Simulation summary

Within GFN1-xTB (tight binding), the indium gallium phosphide InGaP2 (P3m1) (+0.8% biaxial strain parallel to (0001)) is found to have a volume of 24.4 Å³ per atom. Zr5Sn3Se (P63/mcm) (+0.8% biaxial strain in the (0001) plane) was studied in PBEsol, where its volume equals 21.2 Å³ per atom. Within r2SCAN+rVV10, rhombohedral Sb2Se3 is found to have a volume of 27.2 Å³ per atom. When Sb2Se3 (Pnma) is measured, the volume is 27.09 Å³/atom (diffraction). Within MACE-MPA-0 (machine-learned potential), B2HfMgO6 (R-3) is found to have a volume of 10.1 Å³ per atom. Within TPSS, Ge7Si6Sn (R3m) is found to have a volume of 22.9 Å³ per atom. Within PET-MAD-S 1.6 (machine-learned potential), nitratine (NNaO3) (-1% biaxial strain parallel to (0001)) is found to have a volume of 12.1 Å³ per atom. Experimentally, unstrained NNaO3 (R-3c) has a volume of 12.48 Å³/atom (293 K, diffraction). BInN3Sc (P-3m1) was studied in r2SCAN, where its volume equals 12.8 Å³ per atom. Within AM05, the chromium tungsten nitride CrWN2 (Imm2) is found to have a volume of 9.1 Å³ per atom. C (Fmmm) (+1% uniaxial strain along [100]) was studied in GFN1-xTB (tight binding), where its volume equals 8.6 Å³ per atom. In the lab, unstrained C (Fmmm) shows a volume of 8.74 Å³/atom (diffraction). Within MACE-MPA-0+D3(BJ) (machine-learned potential), Bi2ClIS2 (Pmn21) is found to have a volume of 28.5 Å³ per atom. Within PBEsol, the palladium aluminum silicide Pd2AlSi2 (P-3m1) is found to have a volume of 15.3 Å³ per atom. HfSe2Te2Zr (P-3m1) was studied in r2SCAN+D3(BJ), where its volume equals 27.9 Å³ per atom.